## Co₃NiSi₄ in R3, no. 146
PBEsol results
volume per atom: 11 Å³/atom

## Cd₆S₃Se₂Te in Cm, no. 8, -1% [001] uniaxial strain
PBEsol results
volume per atom: 27 Å³/atom

## orthorhombic CoSb₂
PBEsol results
volume per atom: 20 Å³/atom

## Rh in Fm-3m
LDA results
volume per atom: 13 Å³/atom
observed: volume 13.75 Å³/atom (diffraction)

## La₂ScYO₆ in P3̄m1, no. 164
MACE-MPA-0 (machine-learned potential) results
volume per atom: 17 Å³/atom

## Al₂GaYO₆ in R32, no. 155, (0001) plane strained biaxially by +1%
SevenNet-l3i5 (machine-learned potential) results
volume per atom: 11 Å³/atom

## Ta3NbO10 in Pm
PET-OMAD-S (machine-learned potential) results
volume per atom: 14 Å³/atom

## GeGa₂Te₄ in I4̄m2, no. 119
SevenNet-l3i5 (machine-learned potential) results
volume per atom: 28 Å³/atom